At the PBEsol level, Zn2InAl3O8 (space group Cm) shows a mean atomic volume of 10.5 Å3/atom.

According to optB88-vdW, AlTl2MgCa (space group I-4m2, #119) has a mean atomic volume of 26.5 Å3/atom.

As measured, Nb2O5 (C2/m) has a volume of 14.64 Å³/atom (diffraction). According to r²SCAN, R-niobium pentoxide has a mean atomic volume of 14.0 Å3/atom.

According to r2SCAN+D3(BJ), C2H2Cl4 (space group P2_1/c, #14) (at p = 0.5 GPa) has a mean atomic volume of 17.0 Å3/atom.

At the PBEsol level, ZnAu3Y4 (space group P4/mmm, #123) (biaxially strained by -3% in the (001) plane) shows a mean atomic volume of 21.7 Å3/atom.

According to r²SCAN, SnLa4SbTe2 (space group P2/m, #10) has a mean atomic volume of 35.2 Å3/atom.

According to PBEsol, MnRu4Pb3 (space group I4/mmm) has a mean atomic volume of 16.6 Å3/atom.

At the SevenNet-0 (machine-learned potential) level, Ge4STe3 (space group R3m, #160) (biaxially strained by +1% in the (0001) plane) shows a mean atomic volume of 27.8 Å3/atom.

According to PBEsol, CrIr2Sn (space group Fm-3m) has a mean atomic volume of 15.3 Å3/atom.

At the r²SCAN level, WCrZr10 (space group P-1, #2) shows a mean atomic volume of 21.5 Å3/atom.

At the HSE06 level, Hg6MgS7 (space group R3m, #160) shows a mean atomic volume of 25.6 Å3/atom.

At the MACE-MPA-0 (machine-learned potential) level, Ru4Pd4Ni (space group I4/mmm) (+2% uniaxial strain along [001]) shows a mean atomic volume of 14.4 Å3/atom.

According to PET-OMat-S (machine-learned potential), In2AsP (space group Pmn2_1, #31) has a mean atomic volume of 28.0 Å3/atom.

Experimentally, unstrained IrO2 (P42/mnm) has a volume of 10.68 Å³/atom (diffraction). According to PBEsol, pyrite-type iridium oxide (biaxially strained by +1.5% in the (001) plane) has a mean atomic volume of 9.8 Å3/atom.

At the PBEsol level, LaPd4Ga (space group Cmmm) shows a mean atomic volume of 17.7 Å3/atom.

At the r²SCAN level, Sn3TiS7Se (space group R3m, #160) (under uniaxial strain of +1% in the [0001] direction) shows a mean atomic volume of 23.5 Å3/atom.